BEEF-vdW predicts that tiemannite (HgSe) has a shear modulus (isotropic average) of 11.5 GPa, an aggregate Young's modulus of 31.2 GPa, a polycrystalline Poisson's ratio ν of 0.358, an elastic modulus C$_{11}$ of 44.5 GPa, an elastic modulus C$_{12}$ of 32.6 GPa and an elastic modulus C$_{13}$ of 32.6 GPa. Experimentally, it has a shear modulus of 14.8 GPa (isotropic average of measured elastic constants), a Poisson's ratio of 0.361 (isotropic average of measured elastic constants), a C11 of 61 GPa (cubic) and a C12 of 46.4 GPa (ultrasonic).
AM05 predicts that CdCr$_{2}$Se$_{4}$ spinel has a shear modulus (isotropic average) of 26.0 GPa, an aggregate Young's modulus of 69.6 GPa, a polycrystalline Poisson's ratio ν of 0.339, an elastic modulus C$_{11}$ of 95.7 GPa, an elastic modulus C$_{12}$ of 60.1 GPa and an elastic modulus C$_{13}$ of 60.1 GPa.
PBE+U gives rutile-type CoF$_{2}$ a shear modulus (isotropic average) of 29.0 GPa, an aggregate Young's modulus of 79.2 GPa, a polycrystalline Poisson's ratio ν of 0.365, an elastic modulus C$_{11}$ of 106 GPa, an elastic modulus C$_{12}$ of 93.9 GPa and an elastic modulus C$_{13}$ of 77.6 GPa. When it is measured, the shear modulus is 37.71 GPa (rutile, 298 K, Hill average from single-crystal elastic constants, ultrasonic pulse) and the Poisson's ratio is 0.347 (rutile, 298 K, Hill average from single-crystal elastic constants, ultrasonic pulse).
LAK predicts that wolframite-type ZnWO$_{4}$ has a shear modulus (isotropic average) of 51.4 GPa, an aggregate Young's modulus of 138 GPa, a polycrystalline Poisson's ratio ν of 0.347, an elastic modulus C$_{11}$ of 240 GPa, an elastic modulus C$_{12}$ of 97.9 GPa and an elastic modulus C$_{13}$ of 125 GPa.
rev-vdW-DF2 gives dolomite (CaMg(CO$_{3}$)$_{2}$) a shear modulus (isotropic average) of 46.4 GPa, an aggregate Young's modulus of 120 GPa, a polycrystalline Poisson's ratio ν of 0.289, an elastic modulus C$_{11}$ of 204 GPa, an elastic modulus C$_{12}$ of 68.2 GPa and an elastic modulus C$_{13}$ of 59.1 GPa. Measurements on CaMg(CO3)2 (R-3) find a shear modulus of 45 GPa (dolomite, isotropic polycrystalline average), a Young's modulus of 116.6 GPa (dolomite), a Poisson's ratio of 0.3 (dolomite, isotropic polycrystal average), a C11 of 206 GPa (Brillouin scattering), a C12 of 71 GPa (dolomite, 298 K) and a C13 of 57.4 GPa (ultrasonic).
DFT (PBE) gives perovskite NaMgF$_{3}$ (Pnma) a shear modulus (isotropic average) of 40.9 GPa, an aggregate Young's modulus of 102 GPa, a polycrystalline Poisson's ratio ν of 0.248, an elastic modulus C$_{11}$ of 127 GPa, an elastic modulus C$_{12}$ of 39.3 GPa and an elastic modulus C$_{13}$ of 44.9 GPa. In the lab, it shows a shear modulus of 46.7 GPa (orthorhombic perovskite, single crystal, 298 K, isotropic average).
HSEsol predicts that ilmenite FeTiO$_{3}$ (R-3) has a shear modulus (isotropic average) of 70.2 GPa, an aggregate Young's modulus of 189 GPa, a polycrystalline Poisson's ratio ν of 0.343, an elastic modulus C$_{11}$ of 340 GPa, an elastic modulus C$_{12}$ of 184 GPa and an elastic modulus C$_{13}$ of 130 GPa.
r2SCAN0 gives wolframite-type InTaO$_{4}$ a shear modulus (isotropic average) of 83.0 GPa, an aggregate Young's modulus of 220 GPa, a polycrystalline Poisson's ratio ν of 0.322, an elastic modulus C$_{11}$ of 298 GPa, an elastic modulus C$_{12}$ of 170 GPa and an elastic modulus C$_{13}$ of 171 GPa.
DFT-LDA gives BaV$_{2}$O$_{6}$·H$_{2}$O (P2$_{1}$2$_{1}$2$_{1}$) a shear modulus (isotropic average) of 19.2 GPa, an aggregate Young's modulus of 49.5 GPa, a polycrystalline Poisson's ratio ν of 0.291, an elastic modulus C$_{11}$ of 71.2 GPa, an elastic modulus C$_{12}$ of 36.1 GPa and an elastic modulus C$_{13}$ of 27.4 GPa.
DFT (PBEsol) gives GdFe3(BO3)4 (R32) a shear modulus (isotropic average) of 47.4 GPa, an aggregate Young's modulus of 130 GPa, a polycrystalline Poisson's ratio ν of 0.372, an elastic modulus C$_{11}$ of 304 GPa, an elastic modulus C$_{12}$ of 185 GPa and an elastic modulus C$_{13}$ of 106 GPa.
vdW-DF3-opt2 gives FeCr$_{2}$O$_{4}$ (Fd-3m) a shear modulus (isotropic average) of 59.6 GPa, an aggregate Young's modulus of 162 GPa, a polycrystalline Poisson's ratio ν of 0.357, an elastic modulus C$_{11}$ of 250 GPa, an elastic modulus C$_{12}$ of 157 GPa and an elastic modulus C$_{13}$ of 157 GPa. Experimentally, FeCr2O4 (Fd-3m) has a shear modulus of 104.9 GPa (chromite, spinel, single crystal, 298 K), a C11 of 322 GPa (chromite, spinel, single crystal, 298 K) and a C12 of 143.7 GPa (chromite, single crystal, 298 K).
r2SCAN+D3 predicts that wurtzite GaN (P63mc) has a shear modulus (isotropic average) of 115 GPa, an aggregate Young's modulus of 289 GPa, a polycrystalline Poisson's ratio ν of 0.260, an elastic modulus C$_{11}$ of 368 GPa, an elastic modulus C$_{12}$ of 137 GPa and an elastic modulus C$_{13}$ of 98.3 GPa. In experiments on it, the shear modulus is 121 GPa (hexagonal, Voigt average of measured single-crystal stiffnesses), the Young's modulus is 287 GPa (wurtzite), the Poisson's ratio is 0.183 (298 K), the C11 is 390 GPa (single crystal, 300 K), the C12 is 145 GPa (wurtzite, single crystal, bulk) and the C13 is 106 GPa (wurtzite, single crystal, bulk).
HSE06+D3 predicts that cubic BaTiO$_{3}$ has a shear modulus (isotropic average) of 131 GPa, an aggregate Young's modulus of 323 GPa, a polycrystalline Poisson's ratio ν of 0.228, an elastic modulus C$_{11}$ of 350 GPa, an elastic modulus C$_{12}$ of 122 GPa and an elastic modulus C$_{13}$ of 122 GPa. Measurements on BaTiO3 (Pm-3m) find a Young's modulus of 120 GPa (cubic, ceramic, above Tc), a C11 of 214 GPa (cubic) and a C12 of 140 GPa (cubic). Measurements on BaTiO3 (P4mm) find a shear modulus of 38 GPa (ceramic, 298 K, about 99% dense, ultrasonic) and a Poisson's ratio of 0.3 (ceramic, poled, 5.55 g/cm3).
vdW-DF2 gives Cs2AgBiBr6 (Fm-3m) a shear modulus (isotropic average) of 7.74 GPa, an aggregate Young's modulus of 20.7 GPa, a polycrystalline Poisson's ratio ν of 0.335, an elastic modulus C$_{11}$ of 35.1 GPa, an elastic modulus C$_{12}$ of 13.7 GPa and an elastic modulus C$_{13}$ of 13.7 GPa. Measurements on it find a Young's modulus of 22.6 GPa, a C11 of 40.2 GPa (single crystal, 293 K, Brillouin light scattering) and a C12 of 19.4 GPa (single crystal, 293 K, Brillouin light scattering).
optB86b-vdW gives clinopyroxene LiCrGe$_{2}$O$_{6}$ (P2$_{1}$/c) a shear modulus (isotropic average) of 57.5 GPa, an aggregate Young's modulus of 146 GPa, a polycrystalline Poisson's ratio ν of 0.272, an elastic modulus C$_{11}$ of 191 GPa, an elastic modulus C$_{12}$ of 84.1 GPa and an elastic modulus C$_{13}$ of 71.5 GPa.
vdW-DF-cx predicts that Mg$_{10}$Si$_{3}$O$_{14}$(OH)$_{4}$ (Pnn2) has a shear modulus (isotropic average) of 92.0 GPa, an aggregate Young's modulus of 227 GPa, a polycrystalline Poisson's ratio ν of 0.231, an elastic modulus C$_{11}$ of 262 GPa, an elastic modulus C$_{12}$ of 64.5 GPa and an elastic modulus C$_{13}$ of 88.1 GPa. As measured, Mg10Si3O14(OH)4 (superhydrous B, Pnnm) has a shear modulus of 96.99 GPa (Hill average of single-crystal elastic constants) and a Poisson's ratio of 0.24 (Hill average of single-crystal elastic constants).
optB88-vdW gives quartz-type GaAsO$_{4}$ a shear modulus (isotropic average) of 21.4 GPa, an aggregate Young's modulus of 54.1 GPa, a polycrystalline Poisson's ratio ν of 0.264, an elastic modulus C$_{11}$ of 54.5 GPa, an elastic modulus C$_{12}$ of 22.6 GPa and an elastic modulus C$_{13}$ of 25.8 GPa. As measured, it has a C11 of 59.3 GPa (by Brillouin spectroscopy, on a single crystal) and a C12 of 21.1 GPa (single crystal, Brillouin spectroscopy).
vdW-DF3-opt2 predicts that beta-FeB (Pnma) has a shear modulus (isotropic average) of 139 GPa, an aggregate Young's modulus of 362 GPa, a polycrystalline Poisson's ratio ν of 0.299, an elastic modulus C$_{11}$ of 384 GPa, an elastic modulus C$_{12}$ of 262 GPa and an elastic modulus C$_{13}$ of 198 GPa. In experiments on it, the Young's modulus is 588.4 GPa (orthorhombic) and the Poisson's ratio is 0.15.
optB86b-vdW predicts that spinel MnV$_{2}$O$_{4}$ has a shear modulus (isotropic average) of 42.1 GPa, an aggregate Young's modulus of 117 GPa, a polycrystalline Poisson's ratio ν of 0.387, an elastic modulus C$_{11}$ of 226 GPa, an elastic modulus C$_{12}$ of 147 GPa and an elastic modulus C$_{13}$ of 147 GPa.
DFT (r2SCAN) gives inverse spinel NiFe2O4 (Imma) a shear modulus (isotropic average) of 74.7 GPa, an aggregate Young's modulus of 199 GPa and a polycrystalline Poisson's ratio ν of 0.332. Experimentally, NiFe2O4 (Fd-3m) has a Young's modulus of 180 GPa and a Poisson's ratio of 0.327 (polycrystal, 298 K). Experimentally, NiFe2O4 (trevorite, Fd-3m) has a shear modulus of 71.3 GPa (ultrasonic).
optB86b-vdW predicts that B2 YMg has a shear modulus (isotropic average) of 21.4 GPa, an aggregate Young's modulus of 54.9 GPa, a polycrystalline Poisson's ratio ν of 0.281, an elastic modulus C$_{11}$ of 52.8 GPa, an elastic modulus C$_{12}$ of 36.2 GPa and an elastic modulus C$_{13}$ of 36.2 GPa. As measured, it has a shear modulus of 26.8 GPa (Voigt average from measured stiffnesses), a C11 of 53.3 GPa and a C12 of 36.4 GPa.
DFT (PBEsol) predicts that hcp Co has a shear modulus (isotropic average) of 122 GPa, an aggregate Young's modulus of 314 GPa, a polycrystalline Poisson's ratio ν of 0.288, an elastic modulus C$_{11}$ of 418 GPa, an elastic modulus C$_{12}$ of 194 GPa and an elastic modulus C$_{13}$ of 132 GPa. Measurements on Co (P63/mmc) find a shear modulus of 75 GPa, a Young's modulus of 206 GPa (hcp), a Poisson's ratio of 0.32 (single crystal, Voigt-Reuss average of measured single-crystal constants), a C11 of 307.1 GPa (hcp, single crystal, 298 K), a C12 of 159 GPa (ε, hcp, single crystal) and a C13 of 103 GPa (single crystal, 298 K).
DFT (PBEsol) predicts that wolframite InNbO$_{4}$ has a shear modulus (isotropic average) of 64.1 GPa, an aggregate Young's modulus of 171 GPa, a polycrystalline Poisson's ratio ν of 0.336, an elastic modulus C$_{11}$ of 253 GPa, an elastic modulus C$_{12}$ of 147 GPa and an elastic modulus C$_{13}$ of 146 GPa.
SCAN predicts that double hexagonal close-packed La has a shear modulus (isotropic average) of 11.7 GPa, an aggregate Young's modulus of 30.0 GPa, a polycrystalline Poisson's ratio ν of 0.285, an elastic modulus C$_{11}$ of 39.4 GPa, an elastic modulus C$_{12}$ of 19.8 GPa and an elastic modulus C$_{13}$ of 11.0 GPa. When it is measured, the shear modulus is 14.9 GPa (dhcp), the Young's modulus is 39 GPa (298 K) and the Poisson's ratio is 0.29 (polycrystal, 298 K).
optB88-vdW predicts that fluorite EuF$_{2}$ has a shear modulus (isotropic average) of 30.3 GPa, an aggregate Young's modulus of 79.9 GPa, a polycrystalline Poisson's ratio ν of 0.319, an elastic modulus C$_{11}$ of 117 GPa, an elastic modulus C$_{12}$ of 52.1 GPa and an elastic modulus C$_{13}$ of 52.1 GPa. When it is measured, the shear modulus is 30.81 GPa (fluorite, 300 K, Hill average, ultrasonic pulse), the Poisson's ratio is 0.294 (fluorite, 300 K, Hill average, ultrasonic pulse), the C11 is 121.6 GPa (fluorite, single crystal, 77 K, ultrasonic) and the C12 is 43.4 GPa (fluorite, single crystal, 300 K, ultrasonic).
HSEsol gives hexagonal close-packed Tc a shear modulus (isotropic average) of 138 GPa, an aggregate Young's modulus of 366 GPa, a polycrystalline Poisson's ratio ν of 0.331, an elastic modulus C$_{11}$ of 578 GPa, an elastic modulus C$_{12}$ of 287 GPa and an elastic modulus C$_{13}$ of 216 GPa. Experimentally, it has a shear modulus of 122 GPa (hcp, polycrystal, 298 K), a Young's modulus of 318 GPa (hcp, polycrystal, 298 K) and a Poisson's ratio of 0.309 (hcp, polycrystal, 298 K).
optB88-vdW gives gadolinium orthoferrite (GdFeO3) a shear modulus (isotropic average) of 71.5 GPa, an aggregate Young's modulus of 189 GPa, a polycrystalline Poisson's ratio ν of 0.318, an elastic modulus C$_{11}$ of 260 GPa, an elastic modulus C$_{12}$ of 141 GPa and an elastic modulus C$_{13}$ of 131 GPa.
AM05 predicts that Cu (Fm-3m) has a shear modulus (isotropic average) of 60.9 GPa, an aggregate Young's modulus of 163 GPa, a polycrystalline Poisson's ratio ν of 0.337, an elastic modulus C$_{11}$ of 208 GPa, an elastic modulus C$_{12}$ of 146 GPa and an elastic modulus C$_{13}$ of 146 GPa. As measured, Cu (Fm-3m) has a shear modulus of 46 GPa (fcc), a Young's modulus of 130 GPa (fcc, 298 K), a Poisson's ratio of 0.35 (fcc), a C11 of 168 GPa (fcc, single crystal, 298 K) and a C12 of 121.4 GPa (A1, single crystal, 298 K, adiabatic).
revPBE+D3 gives Rb$_{2}$CuCl$_{4}$ (Cmce) a shear modulus (isotropic average) of 7.11 GPa, an aggregate Young's modulus of 18.5 GPa, a polycrystalline Poisson's ratio ν of 0.304, an elastic modulus C$_{11}$ of 39.8 GPa, an elastic modulus C$_{12}$ of 9.9 GPa and an elastic modulus C$_{13}$ of 9.9 GPa.
revTPSS predicts that chalcopyrite CuGaSe$_{2}$ has a shear modulus (isotropic average) of 28.0 GPa, an aggregate Young's modulus of 73.8 GPa, a polycrystalline Poisson's ratio ν of 0.316, an elastic modulus C$_{11}$ of 90.0 GPa, an elastic modulus C$_{12}$ of 55.2 GPa and an elastic modulus C$_{13}$ of 55.4 GPa.
rev-vdW-DF2 gives MnB4 (P21/c) a shear modulus (isotropic average) of 239 GPa, an aggregate Young's modulus of 557 GPa, a polycrystalline Poisson's ratio ν of 0.164, an elastic modulus C$_{11}$ of 526 GPa, an elastic modulus C$_{12}$ of 90.3 GPa and an elastic modulus C$_{13}$ of 104 GPa.
DFT (r2SCAN) predicts that chalcopyrite ZnSnP$_{2}$ has a shear modulus (isotropic average) of 43.7 GPa, an aggregate Young's modulus of 109 GPa, a polycrystalline Poisson's ratio ν of 0.252, an elastic modulus C$_{11}$ of 112 GPa, an elastic modulus C$_{12}$ of 54.0 GPa and an elastic modulus C$_{13}$ of 54.1 GPa.